Computed values

Within PET-OMat-S (machine-learned potential), Mg2GeO4 (space group Fddd) (remark: without LO-TO splitting) is found to have a maximum zone-center phonon frequency (no LO-TO splitting) of 748 cm⁻¹. In experiments on Mg2GeO4 (Fd-3m), the highest zone-centre phonon is 777 cm⁻¹ (powder, Raman). tetragonal YRuIrGa₂ (space group I4̄m2) was studied in r2SCAN, where its ρλ along the c-axis equals 61.79 10⁻¹⁶ Ω m². Within WC, monoclinic Cs₂CaCd₂Se₄ (space group C2/m) is found to have a computed minimum direct band gap of 1.510 eV. hexagonal MnGa₂In₆ (space group P6̄2m) was studied in PBEsol (remark: doubtful: it relaxed to a cell whose proportions differ from the given one's by over 8%), where its DOS near EF (about ±0.2 eV) equals 0.556 states/eV per atom, its degree of spin polarisation around EF equals -45.32 % and its highest spin magnetic moment among all atomic sites equals 3.263 Bohr magnetons. Within r2SCAN, KAcSeTe (space group R3m) is found to have a lowest q = 0 optical phonon frequency ν_opt (minus sign if imaginary) of 80.14 cm⁻¹, a direction-averaged optical dielectric constant of 4.880, a directionally averaged long-wavelength refractive index of 2.209 and a refractive index difference ne − no of -0.266. rhombohedral HfNbC (space group R3m) was studied in HISS+SOC, where its DOS near EF (about ±0.2 eV) equals 0.500 states/eV per atom and its mean Fermi speed equals 5.138 10⁵ m/s. orthorhombic Sc₃As₂S (space group Immm) (-1% biaxial strain in the (100) plane) was studied in PBEsol, where its average volume per atom equals 18.6 Å3/atom. orthorhombic Y₄AsBiSb₂ (space group Cmmm) was studied in PBEsol, where its polycrystalline P-wave velocity equals 4.263 km s⁻¹, its vt (polycrystal) equals 2.434 km s⁻¹ and its elastic-constant Debye temperature TD equals 266.1 K. Within r2SCAN, trigonal Nb₆CN₂ (space group P312) is found to have a ΔEf of -0.93 eV atom⁻¹. Within r²SCAN+rVV10, monoclinic Sn₃Zn₂SeSTe₃ (space group Cm) is found to have a computed minimum direct band gap of 0.703 eV. Within r2SCAN, tetragonal Mg₅GaSn (space group P4/mmm) is found to have an average volume per atom of 22.0 Å3/atom. Within PBEsol, monoclinic RbK₂NaBr₄ (space group P2/m) (+1.5% biaxial strain in the (001) plane) is found to have a lowest q = 0 optical phonon frequency ν_opt (minus sign if imaginary) of 37.06 cm⁻¹, a direction-averaged optical dielectric constant of 2.667 and a directionally averaged long-wavelength refractive index of 1.633. Within HSE06, monoclinic Zr₆AlGa₂N₃ (space group C2/m) is found to have a bulk modulus of 152 GPa. Within optB88-vdW, hexagonal WSe₂ (tungsten diselenide) (space group P6₃mc) is found to have a computed minimum direct band gap of 1.481 eV. As measured, WSe2 (P63/mmc) has a smallest direct gap of 1.69 eV (0 K, reflectance of the A exciton). LiCd2Ti6C3 (space group Cm) was studied in PET-OMat-S (machine-learned potential), where its vt (polycrystal) equals 3.109 km s⁻¹ and its elastic-constant Debye temperature TD equals 418.0 K. monoclinic In₄NSbPAs (space group Cm) (+1.5% uniaxial strain along [010]) was studied in SOGGA, where its lowest q = 0 optical phonon frequency ν_opt (minus sign if imaginary) equals 34.58 cm⁻¹. cubic TiMo₂ (space group Fd3̄m) was studied in PBEsol, where its computed band gap equals 0.00 eV. Within r2SCAN, trigonal BaSr₂MgSi₂O₈ (space group P3̄m1) (on the lattice of BaCa2MgSi2O8) (remark: without LO-TO splitting) is found to have a maximum zone-center phonon frequency (no LO-TO splitting) of 1065 cm⁻¹. tetragonal Ag₅SnSb (space group P4/mmm) was studied in HSE06, where its computed band gap equals 0.00 eV. Within PET-OMAD-S (machine-learned potential), Na2SrGeBr6 (space group R3) (on the lattice of Na2SrSnBr6) is found to have a lowest q = 0 optical phonon frequency ν_opt (minus sign if imaginary) of 44.76 cm⁻¹. Within r2SCAN, Cu3Au-type PdAu₃ (remark: doubtful) is found to have a DOS near EF (about ±0.2 eV) of 0.278 states/eV per atom and a mean Fermi speed of 9.199 10⁵ m/s. TaNb2 (space group Cmmm) was studied in MS1, where its average volume per atom equals 17.8 Å3/atom. monoclinic H₄FeO₂Br₂ (space group C2/m) was studied in LDA+U, where its magnetic moment equals 0.44 μB/atom. YRu2SiP (space group I4mm) was studied in r2SCAN, where its average volume per atom equals 16.0 Å3/atom.